## AuIn2Sn2 (C2/m)
GGA-PBE results
cell volume per atom: 25.7 A^3/atom

## As1 Ca1 Cl1 Mg1 (Pmm2)
PET-OMat-S (machine-learned potential) results
bulk modulus K: 36 GPa

## Ni3 Ru1 Si8 (P4/mmm)
MACE-MPA-0 (machine-learned potential) results
bulk modulus K: 167 GPa

## Sr2MgReS6 (Fm-3m), started as I4/mmm
GGA-PBE results
N(E) within ~0.2 eV of EF: 0.668 states/eV per atom
total energy with respect to the Fm-3m structure: 0.00 meV/atom

## Co3 Ir1 (Cmmm)
RPBE results
cell volume per atom: 12.3 A^3/atom

## Ge1 N8 Si4 Sn1 (Pm)
GFN1-xTB (tight binding) results
orientationally averaged effective hole mass (harmonic average): 2.148 m₀
arithmetic mean of the Voigt and Reuss shear moduli: 67.05 GPa
Young's modulus E in the Hill approximation: 173.0 GPa
VRH Poisson's ratio: 0.290
Vickers hardness (empirical model): 10.12 GPa

## HfTiO4 (P-4m2)
GW (G0W0 from PBE) results
computed lowest direct bandgap: 3.928 eV

## Ga1 O6 Y3 (Cmc21), uniaxial [001] strain of +1%
PBE0@PBE results
computed lowest direct bandgap: 6.427 eV
expt.: unstrained Ga1 O6 Y3 (Cmc21): band gap 5.49 eV (powder, UV-visible absorption)

## Si2GeSn (Cm)
GFN1-xTB (tight binding) results
cell volume per atom: 24.7 A^3/atom

## Bi1 Br6 Cs2 Cu1 (P4/mmm)
GGA-PBEsol results
remark: doubtful
N(E) within ~0.2 eV of EF: 0.177 states/eV per atom

## Mg1 Pb1 S1 Se1 (Pmm2)
r²SCAN results
CBM effective mass: 0.44 m₀

## manganese germanium nitride (P3m1), +1% equibiaxial strain in (0001)
GGA-PBE results
remark: not the ground state
computed band-gap energy: 0.00 eV
expt.: unstrained MnGeN2 (Pna21): band gap 2.5 eV (powder, diffuse reflectance)

## Cd2 Ge1 O6 Si1 (R3)
PET-MAD-S 1.6 (machine-learned potential) results
single-crystal elastic constant C44: 39.59 GPa
VRH Poisson's ratio: 0.344
longitudinal wave velocity of the polycrystalline aggregate: 6.490 km/s
transverse sound velocity vt of the polycrystalline aggregate: 3.163 km/s
elastic-constant Debye temperature TD: 478.4 K

## Al3 Ga1 N4 (Cm)
GGA-PBEsol results
energy relative to the Pm ordering with 33% unlike pairs: 0.620 meV/atom

## Ge1 Si1 (P63/mmc)
LDA results
remark: doubtful: it includes the strain energy of another functional's geometry
total energy with respect to the R-3m structure: 272.8 meV/atom

## Ga1 In2 N4 Y1 (I4/mmm)
r²SCAN results
computed lowest direct bandgap: 0.887 eV

## tetragonal bismuth oxide iodide (P4/nmm)
GGA-PBE results
remark: doubtful: it includes the strain energy of another functional's geometry
formation energy: -1.01 eV atom⁻¹

## ScGaN2 (P4/mmm), -2.4% uniaxial strain along [100]
r²SCAN results
strain energy Es: 7.973 meV/atom
uniaxial tensile stress (negative in compression): -10.10 GPa

## Ca1 Fe1 O2 (Cmmm)
PET-OMat-S (machine-learned potential) results
remark: not the ground state
cell volume per atom: 12.6 A^3/atom
expt.: Ca1 Fe1 O2 (P4/mmm): volume 12.69 Å³/atom (diffraction)

## SnPtSe4 (P2/m)
SevenNet-0 (machine-learned potential) results
remark: doubtful: it includes the strain energy of another functional's geometry
formation energy: -0.33 eV atom⁻¹

## tungsten disulphide (Fd-3m), fixed SnS2 cell
r²SCAN results
arithmetic mean of the Voigt and Reuss shear moduli: 12.70 GPa
Young's modulus E in the Hill approximation: 21.36 GPa
single-crystal elastic constant C11: 31.27 GPa
single-crystal elastic constant C12: -7.54 GPa
single-crystal elastic constant C44: 9.51 GPa
VRH Poisson's ratio: -0.159
expt.: WS2 (P63/mmc): Young's modulus 302.4 GPa (monolayer)

## Hf1 O6 Ru1 Sr2 (I4/m)
GGA-PBE results
N(E) within ~0.4 eV of EF: 0.282 states/eV per atom
spin polarisation in the vicinity of the Fermi level: -69.40 %
largest atomic spin magnetic moment: 1.394 Bohr magnetons

## A15 Nb3Ga
GGA-PBE results
remark: doubtful: it includes the strain energy of another functional's geometry
formation energy: -0.18 eV atom⁻¹

## S1 Te1 W1 (P-6m2), +2.4% equibiaxial strain in (0001)
PET-MAD-S 1.6+D3(BJ) (machine-learned potential) results
softest optical mode frequency at q = 0 (negative if unstable): 18.99 cm⁻¹

## wurtzite boron phosphide
GFN1-xTB (tight binding) results
softest optical mode frequency at q = 0 (negative if unstable): 191.6 cm⁻¹

## TlSbO3 (R-3)
PET-OMAD-S (machine-learned potential) results
remark: doubtful: it relaxed to a cell whose proportions differ from the given one's by over 8%
cell volume per atom: 22.5 A^3/atom
expt.: TlSbO3 (P6322): volume 17.40 Å³/atom (diffraction)

## Mg1 O3 Zn2 (Cmc21), Cmc21 ordering, 56% unlike pairs
GGA-PBE results
formation energy: -1.85 eV atom⁻¹

## Mo1 O4 W1 (Cmmm)
GGA-PBE results
total DOS at the Fermi energy: 0.301 states/eV per atom
arithmetic mean of the Voigt and Reuss shear moduli: 144.1 GPa
Young's modulus E in the Hill approximation: 367.8 GPa

## Sc3RuIr2P3 (Amm2), +2% biaxial strain in the (010) plane, other dimensions held
rVV10 results
N(E) within ~0.2 eV of EF: 0.525 states/eV per atom

## Zr5HfN6 (Pmmm)
revPBE results
N(E) within ~0.4 eV of EF: 0.303 states/eV per atom

## magnesium metagermanate (P4mm), at 1.5 gigapascals
PBE+D3(BJ) results
remark: doubtful
orientationally averaged effective hole mass (harmonic average): 1.171 m₀

## gallium antimonide-I
PET-OMat-S (machine-learned potential) results
arithmetic mean of the Voigt and Reuss shear moduli: 30.07 GPa
Young's modulus E in the Hill approximation: 73.96 GPa
single-crystal elastic constant C11: 74.12 GPa
single-crystal elastic constant C12: 31.41 GPa
single-crystal elastic constant C44: 37.81 GPa
VRH Poisson's ratio: 0.230
expt.: shear modulus 34.2 GPa (isotropic average of measured elastic constants), Young's modulus 76 GPa (sphalerite), C11 88.5 GPa (single crystal, 298 K, adiabatic), C12 40.4 GPa (cubic, 298 K), C44 43.3 GPa (zincblende, single crystal), Poisson's ratio 0.3 (sphalerite)